Calculated properties

HSEsol gives Sc9Hf2Zr in #71 (-0.75% uniaxial strain along [010]) a cell volume per atom of 23.5 A^3/atom.
GGA-PBEsol gives Cs2SeI4 in #139 a wavenumber of the lowest-lying optical phonon at the Brillouin zone centre (negative if imaginary) of 14.37 cm⁻¹, a relative permittivity εr (electronic contribution, averaged over directions) of 4.055 and a n∞ (orientational average) of 2.014.
DD-r²SCANH gives wolframite-type ScNbO4 in P2/c a theoretical VBM–CBM gap of 5.61 eV. As measured, it has a band gap of 4.8 eV (monoclinic wolframite-type, powder, UV-vis diffuse reflectance).
r²SCAN predicts that Rb2Zn2OS2 in C2/m has a formation enthalpy of -1.35 eV atom⁻¹.
MS2 gives YTeCl in #129 an average electron effective mass of 0.38 m₀.
PBEsol+DMFT predicts that Ta2W2Mo in #107 has a long-time d-shell moment in the paramagnet (maximum over sites) of 0.042 Bohr magnetons, an instantaneous d-shell moment (maximum over sites) of 1.719 Bohr magnetons and a QP mass enhancement of 1.015.
LDA gives Zr3MoPt2 in #123 (remark: doubtful: it includes the strain energy of another functional's geometry) a formation enthalpy of -0.67 eV atom⁻¹.
rigid-ion Morse (force field) predicts that CaZn7O8 in #156 has a cell volume per atom of 12.3 A^3/atom.